Simulation summary

Si3GeTe4I4 (space group P1), -2.25% isotropic strain within the (010) plane | HSE06+D3(BJ) | calculated band gap 1.26 eV
CaF2 (space group P42/mnm) | TASK | calculated smallest direct gap 10.69 eV; vs observed: CaF2 (Fm-3m): smallest direct gap = 12.1 eV (far-UV reflectance)
LaSc2Ga3 (space group P4/mmm) | HISS | bulk modulus 74 GPa
Y4AsS3 (space group I4/mmm), cell parameters taken from Y4SbS3 | HSE12s | density of states within about 0.2 eV of the Fermi level 0.371 states/eV per atom
SrAl2O4 (space group C2), +0.75% isotropic strain within the (010) plane | rigid-ion Morse (force field) | volume 13.4 Å³/atom; vs observed: unstrained SrAl2O4 (P21): volume = 13.71 Å³/atom (diffraction)
TiV2TaC4 (space group R3m) | PET-OMat-S (machine-learned potential) (remark: without LO-TO splitting) | top optical phonon 695 cm-1
LaAg4Zn (space group Cmmm) | GGA-PBEsol | volume 19.9 Å³/atom
Al4P2AsSb (space group P3m1) | GGA-PBEsol (remark: doubtful) | mean electron mass 0.36 m_e
Sc6Sn2N (space group P-3m1) | GGA-PBEsol (remark: without LO-TO splitting) | top optical phonon 482 cm-1
VMn2 (space group I4/mmm) | DFT-LDA | density of states within about 0.2 eV of the Fermi level 1.216 states/eV per atom | mean Fermi velocity 3.002 10⁵ m/s
Ca2Cu4Te3Se (space group Cm) | mBJ | mean electron mass 0.29 m_e
Rb3KSe2 (space group P-4m2) | PET-OMat-S (machine-learned potential) | shear modulus (Hill average) 6.66 GPa | Young's modulus (Hill average) 17.33 GPa | elastic constant C11 22.37 GPa | elastic constant C12 11.68 GPa | elastic constant C13 8.93 GPa | elastic constant C33 25.99 GPa
ScTiFe4 (space group F-43m) | PET-OMat-S (machine-learned potential) | longitudinal speed of sound in a polycrystal 5.918 km/s | transverse speed of sound in a polycrystal 3.308 km/s | elastic Debye temperature 459.4 K
CdTi2C (space group R3m) | rMS-RPBEl | density of states within about 0.2 eV of the Fermi level 0.599 states/eV per atom | mean Fermi velocity 3.257 10⁵ m/s
In3Ga2P2As3 (space group R3m) | PBEsol0 | calculated smallest direct gap 1.379 eV
LaMnSi (space group P4/nmm) | rSCAN | calculated band gap 0.00 eV